First-principles data

compound  space group  system  lab value  method  result
Sc5Ti3N8  R-3m, rhombohedral  -  -  DFT-PBEsol  resistivity at 300 K of a square wire 8 nm wide 29.1 μΩ cm
Cu2ZnSnS4  I-4  -  thermal conductivity 4.72 W/(m K) (300 K), thermal conductivity 5.1 W/(m K) (single crystal, 295 K, 3-omega method)  DFT-r2SCAN  lattice thermal conductivity along a at 300 K by the Boltzmann equation in r2SCAN 9.29 W/(m K); lattice thermal conductivity along b at 300 K by the Boltzmann equation in r2SCAN 9.29 W/(m K); lattice thermal conductivity along c at 300 K by the Boltzmann equation in r2SCAN 9.56 W/(m K); free path beyond which half of the heat is carried at 300 K by the Boltzmann equation in r2SCAN 204.2 nm; mean lattice thermal conductivity with one isotope of each element at 300 K by the Boltzmann equation in r2SCAN 9.48 W/(m K); share of the heat-carrying phonons' scattering that is by four-phonon collisions at 300 K by the Boltzmann equation in r2SCAN 17.6 %
HfTa3C2  P-3m1, trigonal  spin-orbit: if heavy  -  Eliashberg theory (on r2SCAN's linear response, with PBEsol's spin-orbit correction)  superconducting temperature by isotropic Eliashberg theory 1.6 K; superconducting temperature by anisotropic Eliashberg theory in r2SCAN, with any correction for spin-orbit coupling 1.9 K; electron-phonon coupling λ 0.57; logarithmic mean energy of the phonons that couple in r2SCAN, with any correction for spin-orbit coupling 12.2 meV; Sommerfeld coefficient γ in r2SCAN, with any correction for spin-orbit coupling 9.70 mJ/(mol K²); London penetration depth without defects in r2SCAN, with any correction for spin-orbit coupling 71 nm
La3Ta2N6  I4/mmm, tetragonal  -  -  DFT-r2SCAN  contrast of the reflectance between polarisations at 633 nm 5 points
AgBiW2O8  C2/m  gap: own, wavelength: 589, thickness: 500  -  r2SCAN with independent particles and r2SCANh's gap  spread of the onset of absorption between polarisations 0.15 eV; absorption coefficient at 589 nm 0.00 per μm; limiting solar efficiency of a film 500 nm thick 0.2 %; electronic permittivity by independent particles 5.19; Abbe number 20.3
Sc3Cu  Pnma, orthorhombic  (121) surface  -  DFT-r2SCAN  surface energy 1.51 J/m2
LuGaN2  Pna21, orthorhombic  -  -  r2SCAN, harmonic  top of the phonon spectrum by r2SCAN 704 cm⁻¹; lowest phonon among the waves that double the cell (negative if imaginary) by r2SCAN 42 cm⁻¹; ratio of the lowest phonon gap's upper edge to its lower (1 if there is no gap) by r2SCAN 1.49; harmonic heat capacity per volume at 298 K by r2SCAN 2.304 MJ/(m³·K)
Ti3NbIr2  P4mm  -  -  DFT-r2SCAN  width of the hyperbolic range of photon energy 0.00 eV; chroma C* 3; lightness L* 80; redness a* 0.00; yellowness b* -3; least plasma energy over polarisations 2.28 eV
Ca2Bi2Se5  P-3m1, trigonal  -  -  vdW-DF-cx  magnetic moment 0.00 μB/atom
PbFeO(BO3)  Pnma  -  -  r2SCAN+U  density 6.31 g/cm³; energy above competing phases -5 meV/atom
Ca2Co(SO3)3  P-1, triclinic  -  -  r2SCAN+U  shear modulus 25 GPa; Young's modulus 65 GPa
MgZn3Te4  I-42m, tetragonal  temperature: 900, bands: hse06, doping: 19  -  r2SCAN's bands fitted to HSE06's (with spin-orbit coupling)  band gap of the bands used, in HSE06 with spin-orbit coupling, negative for an overlap 2.11 eV
Ta2MnAl3  P63/mmc  (10-11) surface  -  DFT-r2SCAN  surface energy 2.26 J/m2
wolframite indium niobate  -  -  -  DFT-r2SCAN  electrons' distance to the next band at their edge 0.47 eV; holes' least distance to the next band, among the states near their edge 0.01 eV; hole mass in the lightest direction 2.15 mₑ; hole mass in the heaviest direction 3.12 mₑ; distance from the holes' edge to the other spin's 0.00 eV; holes' distance to the next band at their edge 0.25 eV
YRh3  P63/mmc  -  -  DFT-r2SCAN  formation energy -0.60 eV/atom
Sr3CaIr2O9  P-3m1, trigonal  -  Sr3CaIr2O9 (P21/c): volume 13.20 Å³/atom (300 K, diffraction)  DFT-r2SCAN  volume 13.3 Å³/atom